BaRh2P2 (I4/mmm): theory against experiment

Lattice constant a. Calculations give 3.962 Å with PBE, 3.904 Å with PBEsol and 3.938 Å with r2SCAN. Experiment gives 3.931 Å (ThCr2Si2-type tetragonal, single crystal, single-crystal X-ray diffraction) and 3.939 Å (ThCr2Si2-type tetragonal, ceramic, 300 K, powder XRD).

Superconducting temperature. Calculations give 1 K with isotropic Eliashberg theory in PBEsol, 1.7 K with r2SCAN, 2.1 K with r2SCAN, by McMillan's formula, 2.1 K with r2SCAN, by Allen and Dynes formula and 1.4 K with anisotropic Eliashberg theory in PBEsol. Measurements give 1 K (by resistivity and heat capacity, on single crystals).

Band gap. Calculations give 0.00 eV with PBE, 0.00 eV with vdW-DF-cx, 0.00 eV with HISS, 0.00 eV with MS2, 0.00 eV with rev-vdW-DF2, 0.00 eV with r2SCAN, 0.00 eV with HSE06, 0.00 eV with r2SCAN+D3(BJ)+SOC, 0.00 eV with TPSS, 0.00 eV with optB86b-vdW, 0.00 eV with PBEsol, 0.00 eV with revPBE, 0.00 eV with WC and 0.00 eV with LDA. Experiment gives 0 eV (a metal, no gap).

Debye temperature. Calculations give 331 K with r2SCAN, 341.7 K with PBEsol and 328.6 K with PET-OMAD-S (machine-learned potential). Experiment gives 268 K (polycrystal, calorimetric, T^3 term of the specific heat).

Lattice constant c. Calculations give 12.74 Å with PBE, 12.78 Å with r2SCAN and 12.56 Å with PBEsol. In the lab it is 12.576 Å (ThCr2Si2-type tetragonal, ceramic, 300 K, powder XRD) and 12.574 Å (ThCr2Si2-type tetragonal, single crystal, single-crystal X-ray diffraction).